[PBE0] Ga2PSb (P-4m2), +1.5% biaxial strain in the (001) plane, other dimensions held: theoretical direct gap Eg,dir = 1.483 eV
[HSE06@PBE] ZnHgBr4, nanosheet, in-plane εxx = εyy = +2.4%: theoretical direct gap Eg,dir = 3.228 eV
[PBE0] Zn5S3Se2 (#160), strained +4.5% in shear between [11-20] and [1-100]: theoretical direct gap Eg,dir = 3.186 eV
[HSEsol] TiSiC2 (#8), +0.8% isotropic strain within the (001) plane: theoretical direct gap Eg,dir = 1.649 eV
[DFT (r2SCAN)] Sr3HfTiO7 (#107), +1% isotropic strain within the (110) plane: theoretical direct gap Eg,dir = 2.570 eV
[DFT (r2SCAN)] Li3SbTe4 (P-43m): theoretical direct gap Eg,dir = 1.186 eV
[GW (G₀W₀@PBE)] AlN (F-43m), +1% biaxial strain in the (111) plane: theoretical direct gap Eg,dir = 5.318 eV [measured: AlN (F-43m): smallest direct gap = 5.93 eV (film, spectroscopic ellipsometry)]
[PBE+D3(BJ)] cesium hexafluorobismuthate (#148): theoretical direct gap Eg,dir = 3.030 eV
[HSE06@PBE] Ge3Si3N8 (#5), +1% [100] uniaxial strain: theoretical direct gap Eg,dir = 4.304 eV
[DFT (LDA)] ZnGaPS (R3m), -1.5% biaxial strain in the (0001) plane: theoretical direct gap Eg,dir = 1.702 eV
[DFT (r2SCAN)] antifluorite sodium sulphide (#225), -1.6% isotropic strain within the (001) plane: theoretical direct gap Eg,dir = 3.214 eV
[optB88-vdW] beta-quartz germania (#180), under an applied pressure of 12 GPa: theoretical direct gap Eg,dir = 3.211 eV [measured: GeO2 (rutile, P42/mnm) at ambient pressure: band gap = 4.68 eV (10 K, optical absorption)]